{"compound": "rubidium hexafluoroplatinate(IV)", "space_group": "P-3m1, trigonal", "expt.": "a = 5.954, c = 4.805 Å (298 K, powder X-ray diffraction)", "method": "GGA-PBEsol", "density [g/cm³]": 5.447, "mean NN distance [angstrom]": 2.178, "lattice constant a [angstrom]": 5.940, "lattice constant c [angstrom]": 4.788, "average Rb-site bond length (12 nearest neighbors) [angstrom]": 2.987}
{"compound": "NiRbO6I", "space_group": "P312, trigonal", "method": "GGA-PBEsol", "density [g/cm³]": 4.439, "mean NN distance [angstrom]": 1.985, "lattice constant a [angstrom]": 4.980, "lattice constant c [angstrom]": 6.393, "average Rb-site bond length (6 nearest neighbors) [angstrom]": 2.839}
{"compound": "SnCo6Cr", "space_group": "P4/mmm, tetragonal", "method": "GGA-PBEsol", "remark": "doubtful", "density [g/cm³]": 9.624, "mean NN distance [angstrom]": 2.440, "lattice constant a [angstrom]": 3.574, "lattice constant c [angstrom]": 7.082, "average Co-site bond length (12 nearest neighbors) [angstrom]": 2.521}
{"compound": "Ga2AlIn3P3Sb3", "space_group": "P31m, trigonal", "method": "r²SCAN", "density [g/cm³]": 4.909, "mean NN distance [angstrom]": 2.490, "lattice constant a [angstrom]": 7.357, "lattice constant c [angstrom]": 6.993, "average P-site bond length (4 nearest neighbors) [angstrom]": 2.536}
{"compound": "Ti4NiCu3", "space_group": "Pmm2", "method": "r²SCAN", "density [g/cm³]": 6.560, "mean NN distance [angstrom]": 2.548, "lattice constant a [angstrom]": 3.081, "b-axis lattice constant [angstrom]": 6.169, "lattice constant c [angstrom]": 5.870, "average Ni-site bond length (14 nearest neighbors) [angstrom]": 2.756}
{"compound": "NiAs-type chromium(II) telluride", "space_group": "P6_3/mmc, hexagonal", "expt.": "a = 3.998, c = 6.254 Å (NiAs type)", "method": "GGA-PBEsol", "density [g/cm³]": 7.120, "mean NN distance [angstrom]": 2.763, "lattice constant a [angstrom]": 4.038, "lattice constant c [angstrom]": 5.932, "average Te-site bond length (6 nearest neighbors) [angstrom]": 2.763}
{"compound": "Cu2Sc3Mg", "space_group": "P4/mmm, tetragonal", "method": "r²SCAN", "density [g/cm³]": 4.122, "mean NN distance [angstrom]": 2.853, "lattice constant a [angstrom]": 3.250, "lattice constant c [angstrom]": 10.92, "average Cu-site bond length (8 nearest neighbors) [angstrom]": 2.799}
{"compound": "BiCr2Te6", "space_group": "P-31m, trigonal", "system": "(11-20)-layered antiferromagnetic order", "method": "GGA-PBEsol", "density [g/cm³]": 7.263, "mean NN distance [angstrom]": 2.724}